Calculated properties

crystal; space group; case; method; remark; result; experiment
Al3NbTi2; P-3m1, trigonal; (10-10) face, 15.6 Å film; DFT-PBEsol; -; surface energy 2.1 J m-2; -
Zr2Hf2N3; R3m, rhombohedral; neutral nitrogen vacancy (next to 3 Hf and 3 Zr), 28-atom cell; DFT-PBE; doubtful; electronic DOS in a window of about ±0.4 eV centered on the Fermi energy 0.475 states/eV per atom; -
BiZn; Pbca, orthorhombic; (010) face, 12.2 Å film; DFT-PBE; doubtful; electronic DOS in a window of about ±0.2 eV centered on the Fermi energy 0.115 states/eV per atom; -
PbAgLi2; -; (110)-oriented slab, about 9 Å thick, with Mg for the outermost Pb; DFT (LDA); -; electronic DOS in a window of about ±0.2 eV centered on the Fermi energy 0.355 states/eV per atom; -
Sn4S4TeSe3; -; sheet; DFT (LDA); doubtful; ionization potential 5.6 eV; -
GeSiCSn; P3m1, trigonal; (11-20) face, 3.7 Å film; DFT-PBE; doubtful: it includes the strain energy of another functional's geometry; surface energy 0.7 J m-2; -
MoGeSi; I4mm, tetragonal; (110) face, 9.3 Å film; DFT-PBE; -; electronic DOS in a window of about ±0.2 eV centered on the Fermi energy 0.585 states/eV per atom; -
Ti2GeSi3; C2, monoclinic; neutral titanium vacancy (next to 2 Ge and 8 Si), 36-atom cell; DFT-PBEsol; -; electronic DOS in a window of about ±0.4 eV centered on the Fermi energy 0.408 states/eV per atom; -
Al3CuPt; P3m1, trigonal; -; PET-OMAD-S (machine-learned potential); -; "c44 58.77 GPa; Hill-averaged Poisson ratio 0.279; polycrystalline P-wave velocity 5.251 km s⁻¹; transverse elastic wave velocity in the polycrystal 2.908 km s⁻¹; Debye temperature from elastic constants 388.4 K"; -
LiH (lithium hydride); Fm-3m, cubic; substitutional manganese on the lithium site, 1 in 27; PBEsol0; -; calculated energy gap between occupied and unoccupied states 2.982 eV; -
Cd3SeTe2; Cm, monoclinic; substitutional arsenic on the selenium site, 1 in 5; revPBE+D3; doubtful; "net spin magnetisation per cell 0.186 Bohr magnetons; highest spin magnetic moment among all atomic sites 0.050 Bohr magnetons"; -
Cd4MgSe3Te2; Cm, monoclinic; -; DFT-PBEsol; -; "cell length a 14.60 Å; unit-cell parameter b 4.418 Å; lattice parameter c 10.78 Å"; -
Al3GaN4; Pmn2_1, orthorhombic; -; DFT-PBEsol; -; calculated lowest direct band-gap energy E_dir 3.336 eV; Al3GaN4 (alloy, P63mc): band gap = 5.2 eV (film, doped, 295 K, photoluminescence)
B2 AuLu; Pm-3m, cubic; (110) face, 14.8 Å film; DFT-PBEsol; -; work function 3.6 eV; -
InGa5As3Sb3; P3m1; S substituting for Sb (site 2 of 3), 1 in 9; DFT (LDA); doubtful; substitutional energy -0.4 eV; -
NbReSi4; C2/m; (100) surface, 11.9 Å film; DFT-PBE; -; "mean distance to the closest neighbouring atom 2.531 Å; height difference between the highest and lowest nuclei in the film 10.85 Å; separation of the closest pair of atoms 2.421 Å"; -
BN; Fmm2; sheet, 1 layer; rev-vdW-DF2; -; E_f -1.3 eV atom⁻¹; -
Zr7HfN8; C2/m, monoclinic; -; DFT-PBE; -; electronic DOS in a window of about ±0.4 eV centered on the Fermi energy 0.326 states/eV per atom; -
WTaS2Se2; P-6m2, hexagonal; substitutional bismuth on the tantalum site, 1 in 4; PBE+D3(BJ); -; substitutional energy 4.4 eV; -
Pt6SiGe3; C2/m, monoclinic; -; MACE-MPA-0 (machine-learned potential); -; bulk elastic modulus 182 GPa; -
HfZrS4; P-3m1; I substituting for S (site 3 of 4), 1 in 24; DFT (LDA); doubtful; "net spin magnetisation per cell 0.000 Bohr magnetons; highest spin magnetic moment among all atomic sites 0.000 Bohr magnetons"; -
ZrHf3N4; Pm-3m, cubic; -; DFT-PBE; -; Hill-averaged Poisson ratio 0.253; -
TaC (tantalum carbide); P6_3mc, hexagonal; substitutional nitrogen on the carbon site (site 1 of 2), 1 in 16; DFT-PBE; -; electronic DOS in a window of about ±0.4 eV centered on the Fermi energy 0.383 states/eV per atom; -
CSi3; P3m1, trigonal; substitutional phosphorus on the carbon site (site 1 of 2), 1 in 8; SCAN; -; electronic DOS in a window of about ±0.4 eV centered on the Fermi energy 0.148 states/eV per atom; -
titanium dioxide-II; -; (010) face, 11.0 Å film; DFT-PBE; -; conduction band minimum below the vacuum level 4.4 eV; TiO2 (rutile, P42/mnm): electron affinity = 4 eV (single crystal, vacuum-reduced n-type, derived using Au work function 4.9 eV, Au Schottky barrier height)
Fe (iron); Fm-3m, cubic; -; PET-OMat-S (machine-learned potential); -; V/N 10 Å^3/atom; Fe (Im-3m): volume = 11.78 Å³/atom (diffraction)
PdCoFe2; P4/mmm, tetragonal; (110) face, 7.6 Å film; DFT-PBEsol; -; net magnetization 2.0 μ_B/atom; -
Bi3SbTe6; R3m, rhombohedral; -; rev-vdW-DF2; -; "calculated largest eigenvalue gap in the neighborhood of the Fermi level 0.342 eV; calculated energy gap between occupied and unoccupied states 0.342 eV"; -
BAs (boron arsenide); P-6m2, hexagonal; freestanding sheet, 2 layers; rev-vdW-DF2; doubtful; ionization potential 5.2 eV; -
A-type yttrium oxide; -; -; r2SCAN+D3(BJ)-ATM; -; "one-third of the trace of the high-frequency dielectric tensor 4.112; n_avg (long-wavelength limit, mean over directions) 2.028; extraordinary minus ordinary refractive index -0.050"; "Y2O3 (Ia-3): electronic permittivity = 3.7 (from n squared); Y2O3 (phase not stated): refractive index = 1.97 (at 589 nm, cation coordination 7, mean if anisotropic)"
Al3Ga2P4As; Cm, monoclinic; -; PET-MAD-S 1.6 (machine-learned potential); -; V/N 21 Å^3/atom; -
AlGaNAs; P3m1, trigonal; -; DFT-PBEsol; -; electronic DOS in a window of about ±0.4 eV centered on the Fermi energy 0.137 states/eV per atom; -